First-principles data

Q: What does PBEsol give for half-Heusler HfNiSi?
A: The theoretical minimum direct band gap is 1.077 eV.

Q: What does rev-vdW-DF2 give for BN in P-6m2 (-1% biaxial strain in the (0001) plane)?
A: The theoretical minimum direct band gap is 4.484 eV.
When BN (hexagonal (h-BN), P63/mmc) is measured, the smallest direct gap is 6.45 eV (film, doped, 300 K, photocurrent excitation spectroscopy).

Q: What does HSE06 give for AlBNP in P3m1 (at 2 GPa)?
A: The theoretical minimum direct band gap is 2.334 eV.

Task: estimate the HSEsol result for magnesium oxide.
Answer: theoretical minimum direct band gap 6.406 eV
In experiments on it, the band gap is 7.8 eV (magnesia).

Task: estimate the LDA result for ordered Mg₀.₅Hg₀.₅Se in P4̄m2.
Answer: theoretical minimum direct band gap 0.722 eV

Task: estimate the GW (G0W0@PBE) result for zinc telluride (at 0.5 GPa).
Answer: theoretical minimum direct band gap 2.325 eV
Experimentally, ZnTe (cubic, F-43m) at ambient pressure has a band gap of 2.2 eV (298 K).

Task: estimate the GW (G0W0@PBE) result for zincblende beryllium selenide.
Answer: theoretical minimum direct band gap 5.812 eV
When BeSe (F-43m) is measured, the smallest direct gap is 5.5 eV (zincblende, direct gap at zone centre).

Task: estimate the PBEsol result for zinc oxide (+1% biaxial strain in the (0001) plane, other dimensions held).
Answer: theoretical minimum direct band gap 0.706 eV
Experimentally, unstrained ZnO (P63mc) has a band gap of 3.37 eV (powder, 10 K, photoluminescence).